Calculated properties

Compound; Space group; Case; Functional; Calculated E_gap [eV]; experimental value
Ga2AlInAs3Sb; Cm, #8; +1% biaxial strain in the (100) plane; HSEsol+SOC; 0.8; -
SrSnS3; R-3c; on the lattice of BaSnS3; MGGAC; 0.9; -
YVO4; I41/amd, #141; -; HSE03; 4.2; optical gap 4.0 eV (approximate absorption edge)
Hf5Ni; P4/mmm, #123; -; optB88-vdW; 0.0; -
BaZn2Ni; R3m; -; HSE06; 0.0; -
Ti3MoSi2; P-3m1, #164; -; HSE06; 0.0; -
LaPd2Ga; R-3m, #166; -; HSE06; 0.0; -
Nb2VAu9; P-3m1, #164; -; HSE06; 0.0; -
TaNb2P5; Cmc21, #36; -; LDA; 0.0; -
CuS; P63mc, #186; +2.4% biaxial strain in the (0001) plane; PBEsol; 0.0; -
HfAuIn; F-43m; +2% biaxial strain in the (001) plane; MS0; 0.4; -
Mg2ZnSi; Amm2; -; HISS; 0.0; -
Ca2HfZrSbP3; Pm, #6; +0.5% biaxial strain in the (001) plane; HSE06; 0.0; -
ZrZn2Ga; P4/mmm; -; r2SCAN; 0.0; -
W2Ni6Mg3Zn; I4mm, #107; -; r2SCAN; 0.0; -
chalcopyrite AgAlSe2; -; -; SCAN; 1.7; band gap 2.55 eV
Sc3Se2S; Immm, #71; -1% uniaxial strain along [001]; HSE06; 0.0; -
vacancy-ordered double perovskite Cs2TeCl6; Fm-3m, #225; -; HSE06; 3.4; optical gap 3.15 eV (powder, 300 K, UV-vis absorption)
hexagonal La2O3; P-3m1; -3% uniaxial strain along [11-20]; optB88-vdW; 3.7; unstrained La2O3 (P-3m1): band gap 5.5 eV (optical edge)
KAg2Cl3; Immm, #71; -; r2SCAN; 1.8; -
MgLaMn2Al; F222; -; HSE12s; 0.0; -
Zr3RhNi2; P4/mmm, #123; -; AM05; 0.0; -
CoCuPd8; Cmmm, #65; -; HSEsol; 0.0; -
Al2PAs; R3m, #160; +2.25% biaxial strain in the (0001) plane; SCAN; 1.7; -